crystal	symmetry	lab value	theory	remark	result
Mn3FeGe2	Ibam	-	r²SCAN	-	N_3d(E_F) of Mn in states/(eV·Mn atom) 0.73; N_3d(E_F) of Fe in states/(eV·Fe atom) 0.75; N_4s(E_F) of Ge in states/(eV·Ge atom) 0.025; N_4p(E_F) of Ge in states/(eV·Ge atom) 0.45
Rb₃K(SeO₃)₂	P3̄m1, #164	-	r2SCAN shifted to the HSE06 gap	-	n_⊥c (λ = 589 nm) 1.69; refractive index for 589 nm light polarised parallel to the c-axis 1.60
Cr₆O₁₁	P1̄, #2	-	r2SCAN+U	-	plasma frequency ω_p 0.91 eV; rms band velocity at the Fermi level 1.02 ×10⁵ m/s; figure of merit ρ_0λ 66.2 ×10⁻¹⁶ Ω m²; ω_p,min 0.83 eV; maximum plasma frequency 0.99 eV; ρ_0λ along the best axis 58.7 ×10⁻¹⁶ Ω m²
Ta₄MoSe₉S	R3m, #160	-	r2SCAN+rVV10	-	DOS at E_F 0.40 per eV per atom
YPd₅Si	P4/mmm, #123	-	r²SCAN	-	optical dielectric constant (real part, 633 nm) 9.1; imaginary part of the relative permittivity at 633 nm 25
SrAg₆Sb₂	P4/mmm, #123	-	r²SCAN	-	mean Sr Bader volume 21.3 Å³; mean Ag Bader volume 19.4 Å³; mean Sb Bader volume 32.9 Å³
Cs₂Tl₂SnBr₆	C2/m, #12	-	r2SCAN+rVV10 shifted to the HSE06 gap	-	589 nm refractive index for polarization 14° off the c-axis 2.05; index of refraction at 589 nm along a principal axis tilted 36° from a 2.14; index of refraction for b-polarized light (589 nm) 2.16
PtIn2	Fm-3m	-	r²SCAN	-	average net Bader charge per Pt atom -1.35 e; average net Bader charge per In atom 0.67 e
Ba₂AcAg₅Se₆	C2/m, #12	-	r2SCAN+rVV10	-	Ag 4d PDOS per atom integrated over occupied states 9.8; occupied Ag 4d band center relative to the valence band maximum -3.70 eV; Ba 5p PDOS per atom integrated over occupied states 6.0; occupied Ba 5p band center relative to the valence band maximum -13.00 eV; Ac 6d PDOS per atom integrated over occupied states 2.0; Ac 5f PDOS per atom integrated over occupied states 0.5
LaMn₂Ge₂	I4/mmm, #139	ordered moment 3 μB (for Mn, 2 K, neutron diffraction)	r²SCAN	-	maximum sphere-projected spin moment 3.72 μB
AcAlF6	R-3m	-	r2SCAN shifted to the HSE06 gap	-	RI (long-wavelength limit) 1.53; high-frequency dielectric constant ε_∞ 2.33; n at 589 nm 1.53; optical anisotropy Δn in the long-wavelength limit 0.019; optical anisotropy Δn (589 nm) 0.020; Abbe number 120
MgTi₂	Cmcm, #63	-	r²SCAN	-	average net Bader charge per Mg atom 1.26 e; average net Bader charge per Ti atom -0.63 e
NpTi₂O₆	C2/m, #12	-	r2SCAN+U	-	E_f -3.44 eV atom⁻¹
Rb₂MnFeBr₆	C2/m, #12	-	r2SCAN+U+rVV10	-	electron effective mass m* 0.83 m_e
Y₂ScInN	P4/mmm, #123	-	r²SCAN	metallic, and in good metals electrons carry most of the heat	bulk-to-shear modulus ratio 1.34; longitudinal acoustic velocity 5.88 km s⁻¹; transverse elastic wave velocity v_t 3.60 km s⁻¹; average sound velocity 3.97 km s⁻¹; Debye temperature (Θ_D) 430 K; minimum lattice thermal conductivity κ_min 0.96 W m-1 K-1
SrCaSe₂	P6₃/mmc, #194	-	HSE06	-	theoretical energy gap 2.78 eV